hybrid DFT (HSE06) gives the PtGaS (1 0 0) surface (space group P2₁, #4) (11.0 Å thick film) an ionisation energy of 5.39 eV.

DFT (LDA) gives the (010) surface of PbCdSnTe3 (space group Imm2) (9.4 Å film) an ionisation energy of 4.69 eV.

r²SCAN+rVV10 predicts that an atomically thin sheet of SnGeO₃ (space group P2₁/c, #14) (number of layers: 1) has an ionisation energy of 6.14 eV.

SG4 gives the Cs₂BeO₂ (0 1 0) surface (space group C2/m, #12) (5.9 Å thick film) an ionisation energy of 2.65 eV.

HSE06+D3(BJ) predicts that an atomically thin sheet of GeAs₂ (space group Pbam, #55) (layer count 2) has an ionisation energy of 5.26 eV.

TASK predicts that the (11-20) surface of Ti2Fe3Sb2 (space group R3m) (10.4 Å film) has an ionisation energy of 3.68 eV.

HSEsol gives the (100) surface of Zn2SnGeAs4 (space group I-4) (5.7 Å film) an ionisation energy of 5.21 eV.

TM predicts that the B₄NP₂As (0 1 0) surface (space group Cm, #8) (6.1 Å thick film) has an ionisation energy of 5.66 eV.

EV93 predicts that the (100) surface of Cd3Zn3S4Se2 (space group C2) (12.1 Å film) has an ionisation energy of 5.61 eV.

DFT (PBEsol) gives the KCrOsO₆ (11-20) surface (space group P312, #149) (7.6 Å thick film) (remark: not the ground state) an ionisation energy of 5.74 eV.

r²SCAN+D3(BJ) predicts that an atomically thin sheet of Pd₂Se₃ (space group Cmcm, #63) (layer count 2) has an ionisation energy of 4.92 eV.

DFT (LDA) gives an atomically thin sheet of CaMgP₂Se₆ (space group R3, #146) (layer count 2) an ionisation energy of 6.37 eV.

DFT (PBEsol) gives the Ca₂BiF (1 0 0) surface (space group P2₁/c, #14) (8.8 Å thick film) an ionisation energy of 3.12 eV.

SG4 gives the Cd₂HgZn₂Se₅ (11-20) surface (space group R3m, #160) (4.2 Å thick film) an ionisation energy of 5.60 eV.

DFT (r2SCAN) predicts that the K₂HF (10-10) surface (space group R-3m, #166) (6.7 Å thick film) has an ionisation energy of 2.90 eV.

DFT (r2SCAN) gives the LaZrSbO₆ (11-20) surface (space group P312, #149) (10.8 Å thick film) an ionisation energy of 6.99 eV.

DFT (r2SCAN) predicts that the Mg₂GeO₄ (1 1 0) surface (space group Pbam, #55) (8.9 Å thick film) has an ionisation energy of 5.19 eV.

DFT (LDA) predicts that a (100) film of TlHF2 (about 9 Å thick (on the ordered crystal's own axes), with Br for the outermost F) has an ionisation energy of 7.17 eV.

DFT (PBEsol) gives the (100) surface of Zr2PdSe6 (space group C2/m) (9.9 Å film) an ionisation energy of 4.99 eV.

HSE12s gives a sheet of As2O3 (space group C2) (4 layers) an ionisation energy of 6.70 eV.

optB86b-vdW predicts that the SrSnS₂ (0 1 0) surface (space group P2₁/m, #11) (10.4 Å thick film) has an ionisation energy of 3.97 eV.

HSEsol gives the (100) surface of SnPtO4 (space group Cmmm) (13.1 Å film) an ionisation energy of 8.10 eV.

In the lab, ZnO (P63mc) shows an ionisation energy of 7.82 eV (photothreshold). HSEsol gives the ZnO (0 0 1) surface (space group Pbca, #61) (8.4 Å thick film) an ionisation energy of 6.94 eV.

Measurements on ZrSe2 (P-3m1) find an ionisation energy of 6.12 eV (single crystal, (001) face, photoemission). HSE03 gives a sheet of ZrSe2 (space group P-6m2) (2 layers) an ionisation energy of 5.95 eV.

DFT (r2SCAN) gives the In₅N₂As₂Sb (0 1 0) surface (space group Cm, #8) (6.0 Å thick film) an ionisation energy of 5.08 eV.

hybrid DFT (HSE06) gives the LaAuO (11-20) surface (space group R-3m, #166) (4.1 Å thick film) an ionisation energy of 4.16 eV.

vdW-DF-C09 predicts that the RbAu₂AsS₄ (0 0 1) surface (space group I222, #23) (8.6 Å thick film) has an ionisation energy of 5.81 eV.

HISS+SOC predicts that the (11-20) surface of LiNbO2 (space group R3m) (5.8 Å film) has an ionisation energy of 3.33 eV.

DFT (r2SCAN) gives the hexagonal Gd₂O₂S (10-11) surface (space group P-3m1, #164) (8.9 Å thick film) an ionisation energy of 2.09 eV.

DFT (PBEsol) predicts that the CsLuTe₂ (11-20) surface (space group P6₃/mmc, #194) (6.6 Å thick film) has an ionisation energy of 3.89 eV.

hybrid DFT (HSE06) predicts that the Sr₂CuP₂O₈ (0 0 1) surface (space group C2/m, #12) (12.6 Å thick film) (remark: not the ground state) has an ionisation energy of 7.11 eV.

hybrid DFT (HSE06) gives the In₅P₃Sb₂ (1 0 0) surface (space group C2, #5) (19.4 Å thick film) an ionisation energy of 4.59 eV.